Calculated properties

monoclinic O2 S1 Se1 Te2 in Pm, (001) in-plane biaxial strain of +2% | HSE06+D3 | strong optical absorption onset E_onset at 10 μm⁻¹ 3.131 eV | reflectivity at 589 nm 25.46 % | refractive index at a wavelength of 589 nm 3.037 | 589 nm extinction coefficient 0.001 | refractive index at a wavelength of 193 nm 1.510 | 193 nm extinction coefficient 1.917
orthorhombic Al1 Ga1 N1 P1 in Pmn21 | r2SCAN+D3(BJ) | volumetric mass density 3.905 g/cm^3 | average nearest-neighbor distance ⟨dNN⟩ 2.017 angstrom | a 3.471 angstrom | b lattice parameter 6.127 angstrom | lattice parameter c 5.666 angstrom | ⟨dNN⟩ (P site, 3-fold coordination) 2.287 angstrom
tetragonal Cu1 Hf1 Nb2 in P4/mmm | MS-PBEl (remark: doubtful) | mean Fermi velocity ⟨vF⟩ 2.770 10⁵ m/s
Zn2SiO4-II, ε = -3% along [001], all other strain components zero | TPSS | computed energy band gap 3.03 eV; vs expt.: unstrained Zn2SiO4 (willemite, R-3): band gap = 5.4 eV
Bi2 Ge2 Se5, 2D sheet, +1% in-plane biaxial strain | MACE-MPA-0 (machine-learned potential) | elastic strain energy 1.237 meV atom⁻¹ | average in-plane stress (tensile positive) 1.196 N/m
tetragonal Ag1 P2 U1 in I4/mmm | DFT (LDA) | density of states within about 0.2 eV of the Fermi energy 1.556 states/eV per atom | near-EF spin polarization 42.96 % | maximum site-projected spin moment 0.892 μB
CaSnO3 in P4/mbm | TASK | CBM effective mass 0.33 m_0
Co3Ni4Pd in P2/m | DFT-HSE06 (remark: doubtful: it includes the strain energy of another functional's geometry) | formation enthalpy -0.12 eV per atom
cubic Fe3 La1 O4 in Pm-3n | DFT-PBEsol (remark: doubtful) | volume 11.0 Å3/atom
tetragonal Mn1 Ni2 V1 in I4/mmm | MACE-MPA-0 (machine-learned potential) | elastic tensor component C44 134.5 GPa | Voigt-Reuss-Hill Poisson ratio ν_VRH 0.260
tetragonal Fe1 Ni3 Pd1 Re3 in P4mm | DFT-r2SCAN | computed energy band gap 0.00 eV
hexagonal Ge1 Ru1 Ta1 in P-6m2 | PET-OMAD-S (machine-learned potential) | lowest optical phonon frequency at Γ (imaginary shown as negative) 96.47 cm⁻¹
tetragonal Hf1 Rb4 Se4 in I-42m | evGW@r2SCAN | computed Eg (direct) 4.684 eV
Sr2N in R-3m, on the lattice of Ca2N | r2SCAN+D3(BJ) (remark: without LO-TO splitting) | highest optical phonon frequency at Γ 450 cm⁻¹
hexagonal Al6 Mn1 Zn2 in P-62c | DFT-PBEsol | density of states within about 0.4 eV of the Fermi energy 0.413 states/eV per atom | near-EF spin polarization 4.94 % | maximum site-projected spin moment 0.453 μB
hexagonal WC in P-6m2, under uniaxial strain of +2.4% in the [1-100] direction | DFT-r2SCAN | volume 10.6 Å3/atom; vs expt.: unstrained WC (P-6m2): volume = 10.38 Å³/atom (diffraction)
monoclinic C28H18N2O2 in P21/c, pressurized to 3 GPa | rVV10 | volume 8.2 Å3/atom; vs expt.: C28H18N2O2 (P21/c) at ambient pressure: volume = 9.75 Å³/atom (296 K, diffraction)
cubic In1 Nb1 Ru2 in Fm-3m | DFT-r2SCAN | bulk modulus B0 230 GPa
Ag3Rh3Co6Al4 in Cm | DFT (LDA) | net magnetic moment μ 0.56 μB/atom
hexagonal Ga1 In1 S3 in P61, biaxially strained by +2% in the (0001) plane, cell otherwise fixed | DFT-PBEsol | computed Eg (direct) 2.056 eV; vs expt.: unstrained Ga1 In1 S3 (P61): band gap = 2.73 eV (imaging spectroscopic ellipsometry)
NiTa2Cl12 in P-1 | B1WC | computed energy band gap 3.12 eV
rhombohedral Bi2 Na4 Zn1 in R-3m | DFT-PBEsol | formation enthalpy -0.25 eV per atom
monoclinic O4 Pt1 Ti1 in P2/m | r2SCAN+D3(BJ) | median optical excitation energy 4.786 eV | total-energy difference E − E_Imm2 -7.84 meV atom⁻¹
orthorhombic Au1 Bi4 Pd5 in Immm, applied [010]–[001] shear of +2.25% | DFT-PBEsol | density of states within about 0.2 eV of the Fermi energy 0.454 states/eV per atom | elastic strain energy 0.582 meV atom⁻¹ | shearing stress 0.383 GPa
trigonal Al4 As3 Ga4 Sb5 in P3m1 | r2SCAN0 | computed energy band gap 1.03 eV
C3H3BrN2O3 in P21/m, +1% biaxial strain in the (001) plane | rVV10 | CBM effective mass 4.43 m_0
orthorhombic F8 Tl1 V1 in Amm2 | BEEF-vdW | CBM effective mass 0.56 m_0
tetragonal In4 Ir1 Sc5 in P4/mmm, (001) in-plane biaxial strain of +1% | vdW-DF-C09 | computed energy band gap 0.00 eV
rock-salt CdO, biaxially strained by +1.6% in the (001) plane, cell otherwise fixed | optB88-vdW | density of states within about 0.2 eV of the Fermi energy 0.237 states/eV per atom | mean Fermi velocity ⟨vF⟩ 2.136 10⁵ m/s
tetragonal Co1 Ni9 Pd2 in P4/mmm | DFT-r2SCAN | net magnetic moment μ 0.79 μB/atom
tetragonal Co8 Fe1 in I4/mmm, under uniaxial strain of -2% in the [110] direction | DFT-HSE06 | net magnetic moment μ 1.98 μB/atom
trigonal In2 Rh2 Sn1 in P-3m1 | rev-vdW-DF2 | formation enthalpy -0.37 eV per atom